Simulation summary

crystal, symmetry, case, method, remark, result, measured
AgMgP, "P-62m, No. 189", -, DFT (LDA), -, mean atomic volume 17 Å^3/atom, -
ReMo3S6Se2, "P-6m2, No. 187", +0.5% strain applied along the [1-100] axis, PBE+D3(BJ), -, cell length a 3.203 Å; lattice parameter c 24.29 Å; crystal density 6.366 g/cm³; average nearest-neighbor distance 2.419 Å; minimum distance from Re to its nearest neighbors 2.389 Å; first-shell Re bond distance (max.) 2.390 Å, -
zinc-blende AlAs, "F-43m, No. 216", "biaxial ε∥ = -2%, (001) plane", GFN1-xTB (tight binding), -, strain energy 4.430 meV/atom; ⟨σ∥⟩ (tension positive) -1.705 GPa, -
SnCdO2, Pm, -, DFT-PBE, -, formation energy -1.1 eV per atom, -
α-cristobalite SiO2, "P41212, No. 92", -, DFT-PBEsol, -, cell length a 5.046 Å; lattice parameter c 7.036 Å; crystal density 2.228 g/cm³; average nearest-neighbor distance 1.620 Å; shortest distance between silicon and a neighbouring atom 1.620 Å, "a = 4.971, c = 6.928 Å (α-cristobalite), density = 2.26 g/cm³ (cristobalite, X-ray density, phase in fly ash sintered at 1200 C, X-ray diffraction)"
CuCl, -, free-standing 2D crystal, LDA (VWN), -, me* 0.50 m₀, -
MgSrCl4, "P4/mmm, No. 123", -, DFT-HSE06, -, computed Eg 4.4 eV, -
W2HfS3Se3, -, free-standing 2D crystal, HSE06@PBE, -, computed min. direct gap 1.006 eV, -
PtSn3Se8, "P-3m1, No. 164", -, rev-vdW-DF2, -, mean atomic volume 25 Å^3/atom, -
Mg4TeSeS2, "Cm, No. 8", -, DFT-PBEsol, -, me* 0.23 m₀, -
Co2Fe5, "Fmmm, No. 69", "biaxial ε∥ = +2.4%, (001) plane", DFT-r2SCAN, -, mean density of states in a window of roughly ±0.2 eV centred on EF 0.424 states/eV per atom; spin polarization ratio near the Fermi energy -40.88 %; maximum spin magnetic moment on a single atom 2.722 μB, -
Al2In2P3As, "Pm, No. 6", at the lattice parameters of In2Al2P3Sb, MACE-MPA-0 (machine-learned potential), -, arithmetic mean of the Voigt and Reuss shear moduli 31.68 GPa; Young's modulus E in the Hill approximation 81.06 GPa; polycrystalline Poisson's ratio ν (Hill average) 0.279; longitudinal sound speed in the polycrystalline material 5.295 km/s; isotropic aggregate VS 2.930 km/s; Debye temperature from elastic wave velocities 330.7 K, -
CdMg3Sn2O8, Imm2, +2.25% shear strain between [010] and [100], DFT-PBE, doubtful, direction-averaged hole mass mh (harmonic mean) 1.206 m₀, -
Al5Sb4Bi, "I-4m2, No. 119", -, PET-OMAD-S (machine-learned potential), -, mean atomic volume 30 Å^3/atom, -
SnGeSb4Se8, "Cm, No. 8", "biaxial ε∥ = +3%, (010) plane", DFT-PBEsol, -, strain energy 8.992 meV/atom; ⟨σ∥⟩ (tension positive) 1.639 GPa, -
NbMoO4, C2/m, -2.4% biaxial strain in the (010) plane, DFT-r2SCAN, -, computed Eg 0.0 eV, -
Cd3MgS2Se2, "Cm, No. 8", -, DFT-r2SCAN, -, computed min. direct gap 1.548 eV, -
Al4InN5, R-3m, -, DFT-PBEsol, -, me* 0.48 m₀, -
Ga2CuLiS4, "Aem2, No. 39", -, PET-OMat-S (machine-learned potential), -, formation energy -0.8 eV per atom, -
GaInN2, "P-4m2, No. 115", -2% strain applied along the [100] axis, HSE06@PBE, -, computed min. direct gap 1.100 eV, "In0.5Ga0.5N (alloy, wurtzite, P63mc): band gap = 1.75 eV (film, 295 K, optical absorption)"
RbKHgO2, I4mm, +1.2% uniaxial strain along [001], DFT-PBE, -, strain energy 0.586 meV/atom; uniaxial normal stress (compression negative) 0.665 GPa, -
Fe2Ni, Fd-3m, -, DFT-r2SCAN, doubtful: it includes the strain energy of another functional's geometry, energy per atom referenced to the Cmme structure 250.0 meV/atom, -
CoIr, "R-3m, No. 166", -0.8% strain applied along the [11-20] axis, DFT (LDA), not the ground state, mean atomic volume 12 Å^3/atom, -
fergusonite TaLuO4, "C2/c, No. 15", -, HSE06@PBE, -, computed Eg 6.0 eV, -
Cu2TiCo, "Pmmm, No. 47", -, MACE-MPA-0 (machine-learned potential), without LO-TO splitting, highest phonon wavenumber at q = 0 (without LO–TO splitting) 250 1/cm, -
SnHfO4, "P-4m2, No. 115", -, DFT-PBE, -, lowest ω_opt(Γ) (< 0 if imaginary) 40.98 1/cm; mean electronic dielectric constant ε∞ 5.259; direction-averaged n(0) 2.293, -
Zn3STe2, P3m1, -, GW (G0W0 from PBE), -, computed Eg 1.0 eV, -
CoCeO3, "R-3c, No. 167", -, PET-OMat-S (machine-learned potential), -, mean atomic volume 12 Å^3/atom, -
PbHfMgSrO6, "Pmm2, No. 25", at the lattice parameters of SrMgHfTiO6, DFT-PBEsol, -, me* 0.47 m₀, -
MoZrN2, "P-6m2, No. 187", -, DFT-PBE, -, crystal density 6.932 g/cm³; average nearest-neighbor distance 2.107 Å; cell length a 3.650 Å; lattice parameter c 4.468 Å; mean Zr-site bond distance (CN = 4) 2.139 Å, -
HgPbS2, "R3m, No. 160", -, DFT (LDA), -, cell length a 4.159 Å; lattice parameter c 23.09 Å; crystal density 6.797 g/cm³; average nearest-neighbor distance 2.590 Å, -
Li2SrGa2, I4/mmm, -, PET-OMat-S (machine-learned potential), without LO-TO splitting, highest phonon wavenumber at q = 0 (without LO–TO splitting) 330 1/cm, -